Simulation summary

intermetallic NbCo3(0001) surface (R-3m, No. 166), d_slab = 20.5 Å; r²SCAN; net magnetization: 0.51 μ_B/atom
lanthanum yttrium oxide (LaYO3) (P-6m2, No. 187), substitutional strontium impurity at the lanthanum site, substituted fraction x = 1/6; PET-MAD-S 1.6 (machine-learned potential); ΔE_sub: 2.56 eV
intermetallic SrZnSn2(010) surface (P21/m, No. 11), d_slab = 6.8 Å; GGA-PBEsol; DOS near EF (about ±0.2 eV): 0.580 states/eV per atom
Zr3CuAl3Si2 (P-62m), (10-10) surface, 17.4 Å film; DFT-LDA; DOS near EF (about ±0.2 eV): 0.523 states/eV per atom
Pd8SbSe2(110) surface (C2/m, No. 12), d_slab = 7.7 Å; mTASK; computed Eg: 0.00 eV
intermetallic VGa3(100) surface (I4/mmm, No. 139), d_slab = 7.4 Å; GGA-PBEsol; DOS near EF (about ±0.2 eV): 0.778 states/eV per atom
intermetallic TaAu2Cu(110) surface (P4mm, No. 99), d_slab = 6.1 Å; r2SCAN+SOC; DOS near EF (about ±0.2 eV): 0.631 states/eV per atom
zinc telluride (ZnTe) (P-1, No. 2); GGA-PBEsol; atomic volume: 33.2 A^3/atom [measured: ZnTe (F-43m): volume 28.22 Å³/atom (diffraction)]
CdZnSSe (Pm, No. 6), neutral selenium antisite on the sulfur site (site 2 of 4), supercell size: 32 atoms; HSE; computed widest DOS gap near the Fermi level EF: 1.837 eV; computed gap between the highest occupied and lowest unoccupied levels: 1.837 eV [measured: Cd0.5Zn0.5S0.5Se0.5 (wurtzite, P63mc): band gap 2.45 eV (film, 300 K, optical transmission)]
wolframite-type MgWO4 (P2/c, No. 13), substitutional silicon impurity at the tungsten site, substituted fraction x = 1/4; vdW-DF (remark: doubtful: it includes the strain energy of another functional's geometry); ΔE_sub: 4.06 eV
Ba3PbCa4Te8 (I4/mmm); PET-OMat-S (machine-learned potential); shear modulus (VRH average): 19.51 GPa; Hill Young's modulus EH: 48.96 GPa; maximum phonon frequency at Γ (simulation cell): 167.8 cm⁻¹; alloy formation enthalpy from the P4/mmm parent compounds BaCaTe2 and PbCaTe2: 6.098 meV atom⁻¹; VRH Poisson's ratio: 0.255; longitudinal acoustic velocity (polycrystalline average): 3.472 km s⁻¹
Nd2O2S (P-3m1, No. 164); GGA-PBEsol; a: 3.888 Å; c-axis lattice parameter: 6.695 Å; ρ_calc: 6.679 g cm⁻³; mean NN distance: 2.444 Å; shortest interatomic distance d_min: 2.324 Å [measured: a = 3.946, c = 6.79 Å (hexagonal), density 6.47 g/cm³ (X-ray)]
HfPtS2Se2 (P3m1, No. 156), substitutional arsenic impurity at the selenium site (next to 3 Pt), substituted fraction x = 1/8; SevenNet-l3i5+D3(BJ) (machine-learned potential); ΔE_sub: 0.22 eV
KNbO3 (Amm2), Zr substituting for Nb, 1 in 8; HSE (remark: doubtful); net spin magnetic moment per cell: 1 μB
rubidium arsenide (Rb2As3) (Fmmm, No. 69), neutral rubidium-site vacancy (10-fold site), As-rich environment, 30 atoms per supercell; r²SCAN; formation enthalpy: 0.83 eV
MgCu2GeTe4 (I-42m); GGA-PBEsol; shear modulus (VRH average): 19.51 GPa; Hill Young's modulus EH: 51.98 GPa; elastic tensor component C11: 68.74 GPa; elastic tensor component C12: 44.82 GPa